DFT results

When ZrSnO4 in I41/a is calculated with PBE0, the calculated bandgap energy is 5.74 eV. We ran HSE06@PBE on Al6P2Sb3As in Cm and found that its calculated bandgap energy is 1.22 eV. When 1T-germanium diiodide is calculated with PBEsol, the calculated bandgap energy is 1.84 eV. When it is measured, the band gap is 2.59 eV (optical measurement). We ran HSE06@PBE on a (001) slab of zinc selenate (ZnSeO4) in P2/c (film thickness 7.2 Å) (remark: doubtful: the cells may differ in a second way, such as a distortion that only some of them made, so their differences needn't come from the stated change) and found that its calculated bandgap energy is 3.94 eV. When the (110) rock-salt tin selenide surface in Fm-3m (film thickness 8.4 Å) is calculated with PBE, the calculated bandgap energy is 0.65 eV. Measurements on SnSe (Pnma) find a band gap of 0.92 eV (single crystal, grown by chemical vapour transport). We ran LDA on the (100) InGaSb2 surface in Pmn2_1 (film thickness 8.8 Å) and found that its calculated bandgap energy is 0.91 eV. In the lab, bulk Ga0.5In0.5Sb (alloy, F-43m) shows a band gap of 0.34 eV. We ran revPBE on a (001) slab of tungsten digermanide (WGe2) in I4/mmm (film thickness 8.3 Å) and found that its calculated bandgap energy is 0.00 eV. We ran AM05 on the (110) diamond-cubic germanium surface (H-terminated 10.2 Å slab) and found that its calculated bandgap energy is 0.73 eV. We ran SCAN on tetragonal perovskite barium titanate and found that its calculated bandgap energy is 2.12 eV. As measured, it has a band gap of 3.2 eV (undoped). When a 2D sheet of ZrSn3Se8 in P-3m1 (number of layers: 1) is calculated with HSE06, the calculated bandgap energy is 0.95 eV. When the (100) Mg3SSeTe surface in Imm2 (film thickness 8.5 Å) is calculated with HSE06, the calculated bandgap energy is 3.05 eV. We ran PBE on a (001) slab of indium(I) chloride (InCl) in Cmcm (film thickness 6.7 Å) and found that its calculated bandgap energy is 2.05 eV. We ran r2SCAN on CdHg2Zn2Te5 in Imm2 and found that its calculated bandgap energy is 0.58 eV. When the (010) Al3P2As surface in Imm2 (film thickness 11.8 Å) is calculated with PBE, the calculated bandgap energy is 1.07 eV. We ran RPBE on a sheet of rhombohedral Bi2Se3 in R-3m (2 layers) and found that its calculated bandgap energy is 0.54 eV. Measurements on Bi2Se3 (tetradymite-type layered, R-3m) find an optical gap of 0.63 eV (few layers, film, 3 layers, optical absorption). When the (100) NbCo2SbS2 surface in Pmn2_1 (film thickness 3.6 Å) is calculated with PBEsol, the calculated bandgap energy is 0.22 eV.